First-principles data

Task: estimate the r²SCAN with HSE06 band edges result for an Al-for-Zn substitution in LiNbO3-type O3TiZn (space group No. 161) (in the growth that favours it most) (remark: further charges may be stable).
Answer: formation energy with Fermi level in mid gap -0.57 eV

Q: What does r2SCAN give for low-cristobalite AlO4P?
A: The hole polaron mass is 11 m_e.

Task: estimate the r²SCAN with spin–orbit coupling result for orthorhombic AlCuLa2S5 (space group No. 36).
Answer: undoped Seebeck coefficient (a, 600 K) -511 μV/K, undoped Seebeck coefficient (b, 600 K) 593 μV/K and undoped Seebeck coefficient (c, 600 K) -858 μV/K

Q: What does r2SCAN give for cubic FeLaSc3 (space group No. 221)?
A: The Curie Weiss temperature is 18 K.

Q: What does r²SCAN with spin–orbit coupling give for K3FeAs2O6 (space group P-3m1)?
A: The orbital moments (spins along a, Fe) is 0.020 μB and the orbital moments (spins along [0.50 1 −0.69], Fe) is 0.020 μB.

Task: estimate the r²SCAN+rVV10 result for PaI2Br (space group Imm2).
Answer: mean Bader basin volume (Pa) 24.6 Å³, mean Bader basin volume (I) 44.5 Å³ and mean Bader basin volume (Br) 36.3 Å³

Q: What does r2SCAN give for Nb2RuIr (space group P4/mmm)?
A: The field gradient Vzz (Ir) is 10.3 ×10²¹ V/m², the field gradient's asymmetry (Ir) is 0.00, the quadrupole coupling size (Ir) is 202 MHz and the highest NQR line (Ir) is 101 MHz.

Q: What does r2SCAN give for a neutral C vacancy in 4H-SiC (space group P63mc) (site 2a at 0 0 0.19, C-rich)?
A: The formation energy is 4.93 eV.

Q: What does r²SCAN with spin–orbit coupling give for orthorhombic BeNaSe3V (space group No. 63)?
A: The magnetic anisotropy constant is 0.084 MJ/m³ and the magnetic anisotropy energy is 0.064 meV per magnetic atom.

Task: estimate the r²SCAN with spin–orbit coupling result for cubic AlFeIrV (space group No. 216).
Answer: orbital moments (spins along c, Fe) 0.036 μB, orbital moments (spins along c, Ir) 0.022 μB, orbital moments (spins along a, Fe) 0.026 μB and orbital moments (spins along a, Ir) 0.010 μB

Task: estimate the r²SCAN+rVV10 result for monoclinic MgPaSe4Tl2 (space group No. 10).
Answer: formation energy -1.15 eV/atom

Q: What does r2SCAN give for monoclinic MnSe3V (space group No. 11)?
A: The volume is 20.6 Å³/atom.

Task: estimate the r²SCAN with HSE06 band edges result for a F-for-O substitution in orthorhombic KNb3O8 (space group No. 63) (site 8f at 0 0.43 0.56, in the growth that favours it most) (remark: further charges may be stable).
Answer: formation energy with Fermi level at valence band top (charge +1) -3.20 eV and formation energy with Fermi level at valence band top (charge 0) 0.58 eV

Task: estimate the HSE06 result for interstitial H in CuHg2AlTe4 (space group Pmn21).
Answer: transition level above valence band (+1/-1) 0.60 eV and transition level below conduction band (+1/-1) 0.41 eV

Task: estimate the r2SCAN result for cubic F19Sr4Zn6 (space group No. 197) (at 300 K).
Answer: frequency below which heat is carried in 100 nm grains (50%) 47 cm-1 and frequency below which heat is carried in 100 nm grains (90%) 129 cm-1

Task: estimate the r2SCAN result for tetragonal LaPtSi (space group No. 109).
Answer: field gradient's asymmetry (Si) 0.18

Task: estimate the evGW0 result for tetragonal Ag2KS4Sb (space group No. 121) (on the r2SCAN+rVV10 structure).
Answer: calculated least direct gap 2.69 eV

Q: What does r2SCAN give for tetragonal InPt2U2 (space group No. 127)?
A: The field gradient Vzz (Pt) is 28.1 ×10²¹ V/m² and the field gradient's asymmetry (Pt) is 0.42.

Experiment gives GeTe (R3m) a bulk modulus of 49.9 GPa.
Task: estimate the BEEF-vdW result for α-GeTe.
Answer: bulk modulus 25 GPa

Task: estimate the r²SCAN with HSE06 band edges result for S on P's site in Ba3(BO3)P (space group P63/mmc) (in the growth that favours it most) (remark: further charges may be stable).
Answer: formation energy with Fermi level in mid gap -0.01 eV

Task: estimate the r²SCAN+rVV10 result for orthorhombic AlLa2Te (space group No. 63).
Answer: resistivity times mean free path along worst axis 317 ×10⁻¹⁶ Ω m²

Experiment gives AlCV2 (P63/mmc) a formation enthalpy of -188 kJ/mol, or -0.488 eV per atom (at 298 K, from a reaction's equilibrium temperature).
Q: What does r²SCAN0 give for AlCV2 MAX phase?
A: The formation energy is -0.63 eV/atom.

Task: estimate the r²SCAN+rVV10 result for rhombohedral Au3Br3ORb8 (space group No. 166).
Answer: field gradient Vzz (Au) -2.74 ×10²¹ V/m², field gradient's asymmetry (Au) 0.92, quadrupole coupling size (Au) 36.2 MHz and highest NQR line (Au) 20.5 MHz

Q: What does r2SCAN give for hexagonal IrP2Ti6 (space group No. 189)?
A: The field gradient Vzz (Ir) is 45.2 ×10²¹ V/m², the field gradient's asymmetry (Ir) is 0.01, the quadrupole coupling size (Ir) is 893 MHz and the highest NQR line (Ir) is 446 MHz.

Task: estimate the r²SCAN with HSE06 band edges result for a Cl-for-O substitution in m-LaNbO4 (site 8f at 0.24 0.47 0.18) (remark: further charges may be stable).
Answer: transition level below conduction band (+1/0) 1.40 eV

Task: estimate the r²SCAN with spin–orbit coupling result for tetragonal FeNiRh6 (space group No. 123).
Answer: orbital moments (spins along c, Fe) 0.056 μB and orbital moments (spins along a, Fe) 0.065 μB

Q: What does HSE06 give for free holes in monoclinic Bi2O9Se3 (space group No. 14) (remark: The holes are so heavy that they may hop rather than move in bands, which the calculation assumes)?
A: The highest power factor over relaxation time (600 K) is 4.9 ×10¹⁰ W/(m K² s) and the highest power factor over relaxation time (900 K) is 5.8 ×10¹⁰ W/(m K² s).

Q: What does r²SCAN with spin–orbit coupling give for tetragonal CoTi2V2 (space group No. 139)?
A: The orbital moments (spins along a, Co) is 0.040 μB.

Q: What does HSE06 with spin–orbit coupling give for the interface of AlxGa1−xN (x = 0.1875) with InxAl1−xN (x = 0.1875), (0001) orientation, at the in-plane lattice constant of GaN (remark: this method failed a lab check: barrier for holes)?
A: The hole barrier from the first layer into the second is 0.255 eV.

Task: estimate the r²SCAN with spin–orbit coupling result for rhombohedral Mn2Ni15Y2 (space group No. 166).
Answer: orbital moments (spins along c, Y) -0.007 μB, orbital moments (spins along c, Mn) 0.015 μB, orbital moments (spins along a, Y) -0.004 μB and orbital moments (spins along a, Mn) 0.015 μB

Task: estimate the r2SCAN result for the Mössbauer signal from 197Au nuclei in rhombohedral Au2Ga2YZn2 (space group No. 166).
Answer: quadrupole splitting (Au) 1.99 mm/s, field gradient Vzz (Au) 18.7 ×10²¹ V/m² and field gradient's asymmetry (Au) 0.00

Task: estimate the r2SCAN result for tetragonal Al8Cr4Tm (space group No. 139).
Answer: Neel temperature without 4f moments 1690 K and fastest magnon speed 130 km/s